Simulation summary

formula, space group, system, functional, theoretical bandgap [eV], measured
NiCoMn2, Pmmm, -, WC, 0.0, -
Zr2SrBaO6, P4/mmm, -, DFT-r2SCAN, 3.7, -
willemite-II silicon nitride, I-43d, "+2% biaxial strain parallel to (001), zero out-of-plane strain", DFT-PBE, 3.9, unstrained Si3N4 (amorphous): band gap 5.0 eV (298 K)
KLaIrO4, I4mm, +0.75% biaxial strain in the (110) plane, RPBE, 0.0, -
cubic boron phosphide, -, under biaxial strain of -4.5% in the (111) plane, PBE0, 2.1, unstrained BP (F-43m): band gap 2.0 eV (300 K)
Cu6SeS5, P3m1, -, DFT-PBE, 0.0, -
LaScO3, P3m1, -, HSEsol, 5.0, LaScO3 (Pnma): band gap 6.0 eV (onset of optical conductivity)
InScYN3, P3m1, -, HSE03, 2.0, -
ZrHfBa2O6, P4/mmm, -, PBE0@PBE, 5.9, -
YCl3 (yttrium chloride), P63/m, -, rVV10, 3.9, -
SnMgO2, Imma, -, rev-vdW-DF2, 1.8, -
LuNbO4 (lutetium niobate), P-4m2, under an applied pressure of 8 GPa, HSE06@PBE, 3.9, -